DFT results

InGa$_5$Al$_2$N$_8$ [P$\bar{4}$m2], oxygen at the nitrogen position (next to 1 Al and 3 Ga), 1 in 16 | r²SCAN | unit-cell parameter a: 6.434 Å | c: 4.537 Å | average of the 4 shortest interatomic distances from the doping site: 2.033 Å | atomic volume change ΔΩ/Ω$_0$: 1.229 %
AlSeO$_4$F [P$\bar{1}$] | HSE06 | unit-cell parameter a: 5.228 Å | b: 5.259 Å | c: 6.953 Å
Co$_{11}$Cu$_3$ [P$\bar{6}$m2], gold at the cobalt position (site 1 of 6), 3.03% Au | PBEsol | unit-cell parameter a: 2.476 Å | c: 28.37 Å | average of the 12 shortest interatomic distances from the doping site: 2.520 Å | atomic volume change ΔΩ/Ω$_0$: 1.811 %
Ba$_2$LaTaO$_6$ [R$\bar{3}$], sulfur at the oxygen position, 1 in 18 | HSE06 | unit-cell parameter a: 6.140 Å | c: 15.07 Å | average distance from the dopant site to its nearest neighbor: 2.556 Å | atomic volume change ΔΩ/Ω$_0$: 3.416 %
tetragonal SiS2 [I-42d], Pb substituting for Si, 25% Pb | HSE06 | unit-cell parameter a: 5.672 Å | c: 9.188 Å | average of the 4 shortest interatomic distances from the doping site: 2.496 Å | atomic volume change ΔΩ/Ω$_0$: 9.671 %
Ti$_2$FeIr$_2$PdAl$_2$ [P$\bar{4}$m2] | r²SCAN | unit-cell parameter a: 4.213 Å | c: 6.300 Å
double perovskite Ba$_2$CaWO$_6$ [Fm$\bar{3}$m] | HSE06 | unit-cell parameter a: 8.395 Å | mass density: 6.674 g/cm3 | average nearest-neighbor distance ⟨d$_{NN}$⟩: 2.164 Å | minimum nearest-neighbour distance: 1.915 Å [lab value: a = 8.388 Å]
Co$_2$AlSi$_2$ [P$\bar{3}$m1], gold at the aluminum position, 1 in 6 | r²SCAN | unit-cell parameter a: 3.930 Å | c: 4.584 Å | average of the 6 shortest interatomic distances from the doping site: 2.451 Å | atomic volume change ΔΩ/Ω$_0$: 1.908 %
BaLaNiBiO$_6$ [Cm], phosphorus at the bismuth position, 1 in 4 | r²SCAN | unit-cell parameter a: 9.928 Å | b: 5.720 Å | c: 5.743 Å | average of the 6 shortest interatomic distances from the doping site: 1.750 Å | atomic volume change ΔΩ/Ω$_0$: -2.905 %
ZrPdSi [Pnma] | r²SCAN | unit-cell parameter a: 6.643 Å | b: 3.893 Å | c: 7.616 Å [lab value: a = 6.59, b = 3.89, c = 7.57 Å (quoted from experiment, on the paper's own axes)]
Mo6GaSi [Pm-3], As substituting for Si, 1 in 4 | r²SCAN | unit-cell parameter a: 4.917 Å | average of the 12 shortest interatomic distances from the doping site: 2.764 Å | atomic volume change ΔΩ/Ω$_0$: 0.341 %
HfTi$_4$Mo$_3$Si$_8$ [Pmm2], gallium at the silicon position (site 2 of 4), 1 in 16 | r²SCAN | unit-cell parameter a: 3.181 Å | b: 7.952 Å | c: 9.533 Å | average of the 12 shortest interatomic distances from the doping site: 2.836 Å | atomic volume change ΔΩ/Ω$_0$: 0.375 %